Calculated properties

monoclinic ordered Ge1.5Si1.5N4 (Pm), +2% biaxial (010) strain at constant perpendicular cell length by PBEsol → mean in-plane stress (negative in compression) 9.624 GPa
cubic As4 Sn3 (Fd-3m) by PBE → total energy with respect to the P63/m structure -18.40 meV atom⁻¹
wurtzite InAs, (0001) in-plane biaxial strain of -1.5% by GFN1-xTB (tight binding) → cell volume per atom 28 Å³ per atom [measured: unstrained InAs (F-43m): volume 27.79 Å³/atom (diffraction)]
LiAg (R-3m) by PBEsol → DOS within ~0.2 eV of E_F 0.329 states/eV per atom, average electron speed at the Fermi level 10.16 10⁵ m/s
gray antimony (Sb) by PBE → cell length a 4.377 Å, lattice parameter c 11.49 Å, mass density 6.363 g/cm3, average distance from each atom to its closest neighbor 2.954 Å, shortest center-to-vertex distance in the Sb coordination polyhedron 2.954 Å, largest Sb–ligand distance in the first coordination shell 2.954 Å [measured: a = 4.299, c = 11.251 Å (A7, 293 K), density 6.62 g/cm³ (as-cast)]
monoclinic Mn1 N2 Si1 (Cm), uniaxial strain ε = -1.5% along [001] by SevenNet-0+D3(BJ) (machine-learned potential) → cell volume per atom 10 Å³ per atom [measured: unstrained Mn1 N2 Si1 (Pna21): volume 10.83 Å³/atom (diffraction)]
tetragonal Ba3 O9 Sn1 Ti2 (P4/mmm), (100) in-plane biaxial strain of +1% by PBE → cell volume per atom 14 Å³ per atom
monoclinic ordered Sn0.4Ge0.6S0.4Te0.6 (Cm), uniaxial ε_[010] = -2.4%, ε_⊥ = 0 by r2SCAN → average distance from each atom to its closest neighbor 2.700 Å, shortest center-to-vertex distance in the Sn coordination polyhedron 2.706 Å, largest Sn–ligand distance in the first coordination shell 3.310 Å
rhombohedral ordered Si0.5Ge0.5 (R-3m), (0001) in-plane biaxial strain of -2% by Tersoff (force field) → frequency of the lowest Γ-point optical mode (negative values denote imaginary frequencies) 147.8 1/cm
beta-Si3N4 (P6_3/m), (0001) in-plane biaxial strain of -2.4% by MACE-MPA-0+D3(BJ) (machine-learned potential) → E_strain 20.66 meV atom⁻¹, mean in-plane stress (negative in compression) -13.34 GPa
hexagonal ordered In0.25Ga0.25Al0.5N (P-6m2) by PBEsol → conduction-band effective mass 0.17 mₑ
trigonal Cu1 Ni2 Pb1 (P3m1) by PBEsol → DOS within ~0.4 eV of E_F 0.658 states/eV per atom